{"compound": "AlCu", "space_group": "Pm-3m", "method": "EAM (force field)", "energy relative to the C2/m structure [meV/atom]": -53.23}
{"compound": "Cs2TlNiF6", "space_group": "Fm-3m", "method": "DFT-PBE", "magnetic moment [μB per atom]": 0.1}
{"compound": "ReSSe", "space_group": "P-6m2", "system": "using the WSSe cell parameters", "method": "DFT-PBE", "magnetic moment [μB per atom]": 0.0}
{"compound": "Nb5N6", "space_group": "P63/mcm", "system": "(11-20) biaxial strain, ε = +1.5%", "method": "DFT (LDA)", "lattice constant a [Å]": 5.200, "lattice constant c [Å]": 10.42, "density [g/cm³]": 7.565, "mean distance to the nearest neighbour [Å]": 2.134, "shortest distance from Nb to its first shell of neighbours [Å]": 2.123, "longest distance from Nb to its first shell of neighbours [Å]": 2.180, "experiment": "unstrained Nb5N6 (P63/mcm): a = 5.193, c = 10.38 Å (diffraction)"}
{"compound": "HfZrO4 (HZO)", "space_group": "P-4m2", "method": "DFT-PBE", "remark": "without LO-TO splitting", "highest zone-center phonon [cm⁻¹]": 644}
{"compound": "GeSi3", "space_group": "R3m", "system": "+2.4% (0001) biaxial strain, out-of-plane dimension fixed", "method": "GFN1-xTB (tight binding)", "calculated band gap [eV]": 0.4}
{"compound": "Na2MoO4", "space_group": "Cmcm", "method": "optB88-vdW", "remark": "doubtful", "hole mass (harmonic mean over directions) [m_e]": 4.091}
{"compound": "Pb3ZrTi2O9", "space_group": "Pm", "method": "DFT-r2SCAN", "calculated band gap [eV]": 2.4}
{"compound": "Ru2NbVN4", "space_group": "Cm", "system": "+1.2% biaxial strain in the (001) plane", "method": "DFT-PBE", "density of states within about 0.2 eV of the Fermi level [states/eV per atom]": 0.543, "energy relative to the unstrained cell [meV/atom]": 3.827, "mean in-plane stress, positive in tension [GPa]": 5.114}
{"compound": "Pb2MoO5 (dilead molybdate)", "space_group": "C2/m", "system": "-1% [010] uniaxial strain", "method": "HSE06@PBE", "calculated band gap [eV]": 3.9, "experiment": "unstrained Pb2MoO5 (C2/m): band gap = 4.25 eV (single crystal, optical absorption edge)"}
{"compound": "SnGeO4", "space_group": "Pmn21", "system": "+1.5% [100] uniaxial strain", "method": "DFT-PBEsol", "hole mass (harmonic mean over directions) [m_e]": 1.437, "energy relative to the unstrained cell [meV/atom]": 2.242, "uniaxial stress, positive in tension [GPa]": 4.539}
{"compound": "Hf5N5O2", "space_group": "C2/m", "system": "(001) biaxial strain, ε = -0.8%", "method": "DFT-PBE", "longest distance from Hf to its first shell of neighbours [Å]": 2.426, "strain normal to the (001) plane [%]": 0.598}